According to PET-MAD-S 1.6 (machine-learned potential), MoPb₃O₆ (space group #12) (ε_biax = -3% in the (001) plane) has a V/N of 15 Å³ per atom. According to PBEsol, Pt₂MnZr (space group #47) (remark: not the ground state) has a V/N of 15 Å³ per atom. At the r²SCAN level, InRh₆Ir (space group #123) shows a V/N of 15 Å³ per atom. At the r²SCAN+D3(BJ) level, C2CuN2Se2 (space group C2/m) shows a V/N of 18 Å³ per atom. In experiments on unstrained ZrSe3 (P21/m), the volume is 23.89 Å³/atom (diffraction). According to HSE06+D3, ZrSe3 (space group P21/m) (-0.8% uniaxial strain along [001]) has a V/N of 24 Å³ per atom. As measured, CO2 (Pa-3) has a volume of 14.82 Å³/atom (150 K, diffraction). At the BEEF-vdW level, carbon dioxide-III (space group #64) shows a V/N of 16 Å³ per atom. At the r²SCAN+rVV10 level, Pb₂GeCl₆ (space group #166) shows a V/N of 29 Å³ per atom. According to vdW-DF2, Zn6NAsBi2 (space group Fm-3m) has a V/N of 23 Å³ per atom.